DFT results

| Formula | Symmetry | Case | Theory | Result | measured |
|---|---|---|---|---|---|
| CoMnO₃ | R3̄, No. 148 | Fe_Mn center, 1/8 substitution | PBEsol | substitutional energy 1.41 eV | - |
| Ir₃Co₄ | R3m, No. 160 | (112̄0) surface plane, 6.6 Å slab | r²SCAN | average DOS within approximately ±0.2 eV of the Fermi level 0.926 states/eV per atom; degree of spin polarisation around EF -39.17 %; maximum spin magnetic moment on a single atom 2.186 Bohr magnetons | - |
| SbAsTe₃ | Pnma, No. 62 | Si_As center, 1/8 substitution | r²SCAN+D3(BJ) | length of lattice vector a 10.17 Å; lattice constant b 4.116 Å; cell length c 14.94 Å; average of the 6 shortest interatomic distances from the doping site 2.800 Å; relative change in volume per atom -0.633 % | - |
| MgAg₄Al₂ | R3̄m, No. 166 | (0001) surface plane, 20.8 Å slab | PBEsol | work function φ 4.02 eV | - |
| Cs₂FeNiC₆N₆ | Fm3̄m, No. 225 | V_N⁰ center, 32-atom simulation cell | HSE06 | calculated energy separation between the highest filled and lowest empty states 0.617 eV; total spin magnetic moment of the cell 3 Bohr magnetons; maximum spin magnetic moment on a single atom 1.727 Bohr magnetons | - |
| LaPtGe₂ | Cmcm, No. 63 | (001) surface plane, 4.4 Å slab | HSE06 | average DOS within approximately ±0.2 eV of the Fermi level 0.622 states/eV per atom | - |
| Zr₄CuSe₄S₄ | F4̄3m, No. 216 | (001) surface plane, 10.4 Å slab | HSE06 | average DOS within approximately ±0.2 eV of the Fermi level 0.269 states/eV per atom | - |
| GeI₂ | R3̄m, No. 166 | - | DD-r²SCANH | calculated largest energy gap near the Fermi level 2.825 eV; calculated energy separation between the highest filled and lowest empty states 2.825 eV | GeI2 (P-3m1): band gap 2.59 eV (optical measurement) |
| Al₂S₂Se | I4₁md, No. 109 | - | PET-OMat-S (machine-learned potential) | V/N 25.1 A^3/atom | - |
| calcium titanate-type MgAl₂O₄ | - | Ir_Al center, 1/12 substitution | DD-r²SCANH | calculated largest energy gap near the Fermi level 6.828 eV; calculated energy separation between the highest filled and lowest empty states 6.828 eV | - |
| VCoGe | Pnma, No. 62 | - | MACE-MPA-0 (machine-learned potential) | ΔHf -0.31 eV/atom | - |
| Al2PAs | C2/m | neutral As vacancy, 32-atom cell | HSE06 | average DOS within approximately ±0.4 eV of the Fermi level 0.106 states/eV per atom | - |